DFT-r2SCAN run on In2ZnMg5 in I4/mmm (remark: metallic, and in good metals electrons carry most of the heat) finished: ratio of bulk modulus to shear modulus = 2.28, longitudinal speed of sound = 4.25 km/s, transverse speed of sound = 2.24 km/s, average acoustic velocity = 2.50 km/s, Debye temperature θ_D = 268 K, minimum lattice thermal conductivity = 0.63 W/(m·K)
DFT-r2SCAN run on WAlInO6 in P-31c finished: ratio of bulk modulus to shear modulus = 2.10, longitudinal speed of sound = 6.57 km/s, transverse speed of sound = 3.54 km/s, average acoustic velocity = 3.96 km/s, Debye temperature θ_D = 530 K, minimum lattice thermal conductivity = 1.5 W/(m·K)
DFT-r2SCAN run on Zn2Cu7Y3 in R-3m (remark: metallic, and in good metals electrons carry most of the heat) finished: ratio of bulk modulus to shear modulus = 2.49, longitudinal speed of sound = 4.65 km/s, transverse speed of sound = 2.38 km/s, average acoustic velocity = 2.66 km/s, Debye temperature θ_D = 315 K, minimum lattice thermal conductivity = 0.82 W/(m·K)
DFT-r2SCAN run on Cu3PdBa2 in Fmmm (remark: metallic, and in good metals electrons carry most of the heat) finished: ratio of bulk modulus to shear modulus = 2.20, longitudinal speed of sound = 3.48 km/s, transverse speed of sound = 1.85 km/s, average acoustic velocity = 2.07 km/s, Debye temperature θ_D = 212 K, minimum lattice thermal conductivity = 0.47 W/(m·K)
DFT-r2SCAN run on Sc3Ni2Ag3 in P-62m (remark: metallic, and in good metals electrons carry most of the heat) finished: ratio of bulk modulus to shear modulus = 2.79, longitudinal speed of sound = 4.60 km/s, transverse speed of sound = 2.26 km/s, average acoustic velocity = 2.54 km/s, Debye temperature θ_D = 292 K, minimum lattice thermal conductivity = 0.76 W/(m·K)
DFT-r2SCAN run on PtCaAs in I41md (remark: metallic, and in good metals electrons carry most of the heat) finished: ratio of bulk modulus to shear modulus = 2.78, longitudinal speed of sound = 4.17 km/s, transverse speed of sound = 2.05 km/s, average acoustic velocity = 2.31 km/s, Debye temperature θ_D = 248 K, minimum lattice thermal conductivity = 0.60 W/(m·K) [lab value: PtCaAs (tetragonal noncentrosymmetric PtCaAs type, I41md): Debye temperature 260 K (single crystal, calorimetric, low-temperature specific heat)]
DFT-r2SCAN run on Pt3LaAs in P4/nmm (remark: metallic, and in good metals electrons carry most of the heat) finished: ratio of bulk modulus to shear modulus = 2.52, longitudinal speed of sound = 4.13 km/s, transverse speed of sound = 2.10 km/s, average acoustic velocity = 2.36 km/s, Debye temperature θ_D = 261 K, minimum lattice thermal conductivity = 0.64 W/(m·K)
DFT-r2SCAN run on Cd3(SeO3)2(SeO4) in P21 finished: ratio of bulk modulus to shear modulus = 3.42, longitudinal speed of sound = 3.68 km/s, transverse speed of sound = 1.69 km/s, average acoustic velocity = 1.90 km/s, Debye temperature θ_D = 233 K, minimum lattice thermal conductivity = 0.66 W/(m·K)
DFT-r2SCAN run on TbCoSn2 in P-1 (remark: metallic, and in good metals electrons carry most of the heat) finished: ratio of bulk modulus to shear modulus = 2.42, longitudinal speed of sound = 3.81 km/s, transverse speed of sound = 1.97 km/s, average acoustic velocity = 2.20 km/s, Debye temperature θ_D = 234 K, minimum lattice thermal conductivity = 0.55 W/(m·K)
r2SCAN+rVV10 run on Ga2BaGeSe6 in P1 finished: ratio of bulk modulus to shear modulus = 2.09, longitudinal speed of sound = 3.28 km/s, transverse speed of sound = 1.77 km/s, average acoustic velocity = 1.98 km/s, Debye temperature θ_D = 197 K, minimum lattice thermal conductivity = 0.43 W/(m·K)
r2SCAN+rVV10 run on half-Heusler BiPtY (remark: metallic, and in good metals electrons carry most of the heat) finished: ratio of bulk modulus to shear modulus = 2.11, longitudinal speed of sound = 3.87 km/s, transverse speed of sound = 2.09 km/s, average acoustic velocity = 2.33 km/s, Debye temperature θ_D = 238 K, minimum lattice thermal conductivity = 0.53 W/(m·K) [lab value: Debye temperature 222 K (single crystal, calorimetric, relaxation calorimetry)]
DFT-r2SCAN run on ZnTa2O6 in Imm2 finished: ratio of bulk modulus to shear modulus = 2.39, longitudinal speed of sound = 6.11 km/s, transverse speed of sound = 3.16 km/s, average acoustic velocity = 3.54 km/s, Debye temperature θ_D = 460 K, minimum lattice thermal conductivity = 1.3 W/(m·K)
r2SCAN+rVV10 run on K4Re2OCl10 in I4/mmm finished: ratio of bulk modulus to shear modulus = 1.79, longitudinal speed of sound = 3.21 km/s, transverse speed of sound = 1.81 km/s, average acoustic velocity = 2.02 km/s, Debye temperature θ_D = 205 K, minimum lattice thermal conductivity = 0.44 W/(m·K)
r2SCAN+rVV10 run on LuLiCs2Sb2 in Ibam finished: ratio of bulk modulus to shear modulus = 2.12, longitudinal speed of sound = 2.57 km/s, transverse speed of sound = 1.38 km/s, average acoustic velocity = 1.54 km/s, Debye temperature θ_D = 137 K, minimum lattice thermal conductivity = 0.26 W/(m·K)
r2SCAN+U run on V4KO10 in Cmcm (remark: metallic, and in good metals electrons carry most of the heat) finished: ratio of bulk modulus to shear modulus = 2.17, longitudinal speed of sound = 5.80 km/s, transverse speed of sound = 3.10 km/s, average acoustic velocity = 3.46 km/s, Debye temperature θ_D = 435 K, minimum lattice thermal conductivity = 1.2 W/(m·K)
DFT-r2SCAN run on Ag3O2(CO3)2 in P21/c finished: ratio of bulk modulus to shear modulus = 2.58, longitudinal speed of sound = 3.81 km/s, transverse speed of sound = 1.93 km/s, average acoustic velocity = 2.16 km/s, Debye temperature θ_D = 272 K, minimum lattice thermal conductivity = 0.76 W/(m·K)
DFT-r2SCAN run on AlScB4 in Cmmm (remark: metallic, and in good metals electrons carry most of the heat) finished: ratio of bulk modulus to shear modulus = 1.23, longitudinal speed of sound = 10.8 km/s, transverse speed of sound = 6.75 km/s, average acoustic velocity = 7.44 km/s, Debye temperature θ_D = 1052 K, minimum lattice thermal conductivity = 3.1 W/(m·K)
DFT-r2SCAN run on VSnCuS4 in Imma finished: ratio of bulk modulus to shear modulus = 2.05, longitudinal speed of sound = 5.62 km/s, transverse speed of sound = 3.05 km/s, average acoustic velocity = 3.41 km/s, Debye temperature θ_D = 380 K, minimum lattice thermal conductivity = 0.91 W/(m·K)
r2SCAN+rVV10 run on C13H13FN2OS in P-1 finished: ratio of bulk modulus to shear modulus = 1.84, longitudinal speed of sound = 3.58 km/s, transverse speed of sound = 2.01 km/s, average acoustic velocity = 2.23 km/s, Debye temperature θ_D = 305 K, minimum lattice thermal conductivity = 0.89 W/(m·K)
DFT-r2SCAN run on NbAgS4 in P1 finished: ratio of bulk modulus to shear modulus = 2.80, longitudinal speed of sound = 3.19 km/s, transverse speed of sound = 1.57 km/s, average acoustic velocity = 1.76 km/s, Debye temperature θ_D = 184 K, minimum lattice thermal conductivity = 0.43 W/(m·K)
DFT-r2SCAN run on Cs2PbN2O6Cl2 in I41/amd finished: ratio of bulk modulus to shear modulus = 2.40, longitudinal speed of sound = 2.97 km/s, transverse speed of sound = 1.54 km/s, average acoustic velocity = 1.72 km/s, Debye temperature θ_D = 187 K, minimum lattice thermal conductivity = 0.45 W/(m·K)
DFT-r2SCAN run on ZnSnP4O12 in C2/c finished: ratio of bulk modulus to shear modulus = 2.17, longitudinal speed of sound = 4.66 km/s, transverse speed of sound = 2.49 km/s, average acoustic velocity = 2.78 km/s, Debye temperature θ_D = 351 K, minimum lattice thermal conductivity = 0.96 W/(m·K)
DFT-r2SCAN run on RuCa2F8 in C2/m finished: ratio of bulk modulus to shear modulus = 2.62, longitudinal speed of sound = 5.44 km/s, transverse speed of sound = 2.74 km/s, average acoustic velocity = 3.07 km/s, Debye temperature θ_D = 384 K, minimum lattice thermal conductivity = 1.1 W/(m·K)
DFT-r2SCAN run on Zn7Ir5Ca in Imm2 (remark: metallic, and in good metals electrons carry most of the heat) finished: ratio of bulk modulus to shear modulus = 2.50, longitudinal speed of sound = 4.41 km/s, transverse speed of sound = 2.25 km/s, average acoustic velocity = 2.52 km/s, Debye temperature θ_D = 300 K, minimum lattice thermal conductivity = 0.79 W/(m·K)
DFT-r2SCAN run on CdAg2SiSe2S2 in C2 finished: ratio of bulk modulus to shear modulus = 3.54, longitudinal speed of sound = 3.92 km/s, transverse speed of sound = 1.77 km/s, average acoustic velocity = 2.00 km/s, Debye temperature θ_D = 207 K, minimum lattice thermal conductivity = 0.50 W/(m·K)
DFT-r2SCAN run on AgPd6Zr in P4/mmm (remark: metallic, and in good metals electrons carry most of the heat) finished: ratio of bulk modulus to shear modulus = 3.12, longitudinal speed of sound = 4.69 km/s, transverse speed of sound = 2.22 km/s, average acoustic velocity = 2.50 km/s, Debye temperature θ_D = 297 K, minimum lattice thermal conductivity = 0.81 W/(m·K)
DFT-r2SCAN run on Cu3P11 in Cm finished: ratio of bulk modulus to shear modulus = 1.34, longitudinal speed of sound = 6.46 km/s, transverse speed of sound = 3.95 km/s, average acoustic velocity = 4.36 km/s, Debye temperature θ_D = 495 K, minimum lattice thermal conductivity = 1.2 W/(m·K)
r2SCAN+rVV10 run on C16H16N2O4 in P-1 finished: ratio of bulk modulus to shear modulus = 2.58, longitudinal speed of sound = 3.89 km/s, transverse speed of sound = 1.97 km/s, average acoustic velocity = 2.21 km/s, Debye temperature θ_D = 320 K, minimum lattice thermal conductivity = 1.0 W/(m·K)
DFT-r2SCAN run on Zr2CoNi3Si4 in P-4m2 (remark: metallic, and in good metals electrons carry most of the heat) finished: ratio of bulk modulus to shear modulus = 2.25, longitudinal speed of sound = 6.73 km/s, transverse speed of sound = 3.55 km/s, average acoustic velocity = 3.97 km/s, Debye temperature θ_D = 497 K, minimum lattice thermal conductivity = 1.4 W/(m·K)
r2SCAN+U run on SrNi(CO3)2 in R-3 finished: ratio of bulk modulus to shear modulus = 2.67, longitudinal speed of sound = 6.18 km/s, transverse speed of sound = 3.09 km/s, average acoustic velocity = 3.46 km/s, Debye temperature θ_D = 458 K, minimum lattice thermal conductivity = 1.4 W/(m·K)
DFT-r2SCAN run on LiCdGaF6 in P-31c finished: ratio of bulk modulus to shear modulus = 2.36, longitudinal speed of sound = 5.13 km/s, transverse speed of sound = 2.67 km/s, average acoustic velocity = 2.99 km/s, Debye temperature θ_D = 391 K, minimum lattice thermal conductivity = 1.1 W/(m·K)
DFT-r2SCAN run on AlZr2Ge in P21/m (remark: metallic, and in good metals electrons carry most of the heat) finished: ratio of bulk modulus to shear modulus = 1.65, longitudinal speed of sound = 6.08 km/s, transverse speed of sound = 3.52 km/s, average acoustic velocity = 3.91 km/s, Debye temperature θ_D = 434 K, minimum lattice thermal conductivity = 1.0 W/(m·K)